DFT results

We ran DFT (PBE) on MgZn₂Te₃ (P3m1) (2 GPa) and found that its cell volume per atom is 29.7 A^3/atom. When galena (PbS) (Fm3̄m) ((001) plane strained biaxially by +0.5%) is calculated with DFT-LDA, the cell volume per atom is 24.7 A^3/atom. Experiment gives unstrained PbS (Fm-3m) a volume of 26.15 Å³/atom (diffraction). We ran DFT (PBEsol) on CoZnO₂ (Cm) and found that its cell volume per atom is 11.5 A^3/atom. We ran DFT-LDA on Na6SiSe (P-6m2) and found that its cell volume per atom is 25.1 A^3/atom. When SnGeSi6 (R3m) (+2.4% biaxial strain in the (0001) plane) is calculated with DFT (PBEsol), the cell volume per atom is 22.8 A^3/atom. We ran r2SCAN meta-GGA on MgZnSiO₄ (Imma) (-1.2% uniaxial strain parallel to [010]) and found that its cell volume per atom is 9.5 A^3/atom. We ran r2SCAN meta-GGA on MgCdZn2S4 (Amm2) and found that its cell volume per atom is 21.7 A^3/atom. We ran DFT (PBEsol) on Sn₂CO₆ (C222) and found that its cell volume per atom is 16.4 A^3/atom. When La₂O₃ (P4̄m2) is calculated with r2SCAN meta-GGA, the cell volume per atom is 18.7 A^3/atom. Experimentally, La2O3 (Ia-3) has a volume of 18.62 Å³/atom (diffraction). When NbMoN₂ (P3̄m1) is calculated with PET-OMAD-S (machine-learned potential) (remark: doubtful: the cell's symmetry or starting geometry may have kept it from a lower structure), the cell volume per atom is 10.2 A^3/atom. We ran DFT (PBE) on Na2FBr (Pmmn) (-0.8% biaxial strain in the (100) plane) and found that its cell volume per atom is 20.0 A^3/atom. We ran PET-OMAD-S (machine-learned potential) on A7 Sb ((0001) plane strained biaxially by -0.5%) and found that its cell volume per atom is 29.6 A^3/atom. Measurements on unstrained Sb (R-3m) find a volume of 30.21 Å³/atom (299 K, diffraction). We ran DFT (PBEsol) on Hf₂GeSn (R3m) and found that its cell volume per atom is 29.5 A^3/atom. When B2 RhAl (Pm3̄m) is calculated with LAK, the cell volume per atom is 13.6 A^3/atom. We ran r2SCAN+rVV10 on In (I4₁/amd) and found that its cell volume per atom is 26.8 A^3/atom. Measurements on In (I4/mmm) find a volume of 25.49 Å³/atom (diffraction). When Cs₂MnPtI₆ (P3̄m1) is calculated with PET-OMat-S (machine-learned potential), the cell volume per atom is 41.4 A^3/atom. We ran r2SCAN meta-GGA on NbZrV₂Si₄ (Pmm2) (4 GPa) and found that its cell volume per atom is 14.8 A^3/atom. We ran DFT-LDA on Sn₃SiGe₂ (Imm2) ((001) plane strained biaxially by +2%) and found that its cell volume per atom is 27.3 A^3/atom. We ran DFT-LDA on Cr₂OSI₂ (Pmm2) (2 GPa) and found that its cell volume per atom is 20.7 A^3/atom. We ran DFT (PBE) on Sc₈P₃I₃ (C2/m) (-1% uniaxial strain parallel to [001]) and found that its cell volume per atom is 23.7 A^3/atom. We ran BLYP on RuGe2 (Cmce) and found that its cell volume per atom is 17.7 A^3/atom. We ran optB88-vdW on Al3B5N8 (Imm2) (at 1.5 GPa) and found that its cell volume per atom is 8.9 A^3/atom. When Ni2CuInSb (P3m1) is calculated with DFT (PBEsol), the cell volume per atom is 15.6 A^3/atom. When SnGeO2 (P4/nmm) is calculated with DFT-LDA, the cell volume per atom is 14.9 A^3/atom.